Computed values

Calculations on Rh$_3$Nb$_{13}$ [#38] with r²SCAN yield a N(E) within ~0.4 eV of E$_F$ of 0.800 states/eV per atom.
Calculations on pyrophyllite dehydroxylate (Al$_2$Si$_4$O$_{11}$) with r2SCAN+D3(BJ) yield an atomic volume of 12.8 Å³/atom. In the lab, Al2Si4O11 (P-1) shows a volume of 13.02 Å³/atom (diffraction).
With HSE, we obtain for an Al atom occupying a Li lattice site ($\mathrm{Al_{Li}}$) (site 1 of 3) in TaLi$_7$O$_6$ [#146] (1-in-14 replacement) (remark: doubtful: it includes the strain energy of another functional's geometry) a ΔE$_{sub}$ of 3.50 eV.
Calculations on the (10-10) surface of Ca2RhZn3 [P63/mmc] (4.6 Å film) with MACE-MPA-0 (machine-learned potential) yield a γ$_{surf}$ of 0.69 J/m^2.
With GGA-PBEsol, we obtain for a Sn atom occupying a Sb lattice site ($\mathrm{Sn_{Sb}}$) in ordered InAs$_{0.75}$Sb$_{0.25}$ [#1] (1-in-4 replacement) a ΔE$_{sub}$ of 0.78 eV.
Calculations on the (10-11) surface of Ti2Au2C [R-3m] (5.2 Å film) with r2SCAN+SOC yield a calculated E$_g$ of 0.00 eV.
Calculations on a neutral Pd-site vacancy ($\mathrm{V_{Pd}}$) in Ga$_4$PdSc [#11] (24 atoms per supercell) with r²SCAN yield an average displacement of first-nearest-neighbor atoms away from the defect site of -0.210 Å and a largest host-atom relaxation distance of 0.308 Å.
With r2SCAN+D3(BJ)-ATM, we obtain for a Zn atom occupying an Al lattice site ($\mathrm{Zn_{Al}}$) (site 2 of 2) in Al$_2$HgS$_4$ [#82] (1-in-16 replacement) a total magnetic moment per cell of 1 μ_B and a max. atomic spin moment m$_s$ of 0.100 μ_B.